Computed values

V2CuC [R-3m], on the lattice of V2RhC / PBEsol / resistivity at 300 K 26.9 μΩ cm
Ca4Au4As3P [Fmm2] / r2SCAN / density of states within about 0.4 eV of the Fermi level 0.210 states/eV per atom / highest zone-centre vibration of the computed cell 323.9 cm⁻¹ / energy of mixing from CaAuAs and CaAuP in the P-6m2 structure -0.772 meV/atom
ZrO2 [Pnma] / rigid-ion Morse (force field) (remark: doubtful: it relaxed to a cell whose proportions differ from the given one's by over 8%) / volume 11.0 Å³ per atom [lab value: ZrO2 (P21/c): volume = 11.70 Å³/atom (diffraction)]
MoO<sub>2</sub> [No. 160] / LDA / lowest optical phonon at the zone centre (negative if imaginary) 490.8 cm⁻¹
γ′-GaSe, biaxially strained by -3% in the (0001) plane / HSE06+D3 / volume 24.0 Å³ per atom [lab value: unstrained GaSe (P63/mmc): volume = 24.24 Å³/atom (diffraction)]
Zr<sub>2</sub>HfN [No. 194], using the Zr<sub>2</sub>TiN cell parameters / r2SCAN+D3(BJ)-ATM / density of states within about 0.2 eV of the Fermi level 0.750 states/eV per atom
PtAu [P4/nmm], 2 + 2 superlattice / EAM (force field) / volume 16.2 Å³ per atom
Pb3CdSnS5 [R3m], +1% uniaxial strain along [0001], other dimensions held / RS-DDH / calculated smallest direct gap 0.699 eV
C<sub>2</sub>SbO<sub>3</sub> [No. 12] / evGW0@r2SCAN / calculated band gap 4.49 eV
NbCoRuSi<sub>2</sub> [No. 119], using the NbCoNiSi<sub>2</sub> cell parameters / WC / density of states within about 0.2 eV of the Fermi level 0.656 states/eV per atom
AgLaCoAl<sub>2</sub> [No. 123] / r2SCAN / volume 20.2 Å³ per atom
YHfRuAg [No. 99] / r2SCAN / resistivity times mean free path, ρλ (in the basal plane) 12.26 10⁻¹⁶ Ω m² / resistivity times mean free path, ρλ (along c) 12.75 10⁻¹⁶ Ω m²